Task: estimate the r2SCAN result for hafnium mononitride (HfN) [Pm$\bar{3}$m, no. 221].
Answer: formation energy -0.85 eV per atom
In the lab, HfN (cubic, Fm-3m) shows a formation enthalpy of -373.6 kJ/mol (298 K).

Q: What does PBE give for F4 Mg1 Mn1 [Cmc2$_{1}$, no. 36]?
A: The volume is 13.4 Å³ per atom.

Q: What does r2SCAN+rVV10 give for potassium tritelluride (K$_{2}$Te$_{3}$) [Cmc2$_{1}$, no. 36]?
A: The formation energy is -0.85 eV per atom.

Q: What does r2SCAN give for Mg5 Tl3 Tm1 [Amm2, no. 38]?
A: The volume is 23.6 Å³ per atom.

Q: What does PBE give for Ti2PdCu [Pmmn]?
A: The formation energy is -0.31 eV per atom.

Task: estimate the PBE result for B2 Ir3 La1 [P6/mmm, no. 191].
Answer: volume 14.1 Å³ per atom
Experiment gives it a volume of 13.82 Å³/atom (diffraction).

Q: What does r2SCAN+rVV10 give for ordered Cs$_{0.5}$K$_{0.5}$ScI$_{3}$ [P$\bar{6}$, no. 174]?
A: The net magnetic moment is 0.00 μB per atom.

Q: What does r2SCAN+rVV10 give for Cl7 Mo1 Ta1 [P4$_{2}$/mmc, no. 131]?
A: The volume is 26.0 Å³ per atom.